## CuMnO2 (P-1), at 2.5 GPa
PBEsol results
average volume per atom: 11 A^3/atom
measured: CuMnO2 (C2/m) at ambient pressure: volume = 11.38 Å³/atom (diffraction)

## AgZnCrF6 (P42nm)
PBE+U results
average volume per atom: 14 A^3/atom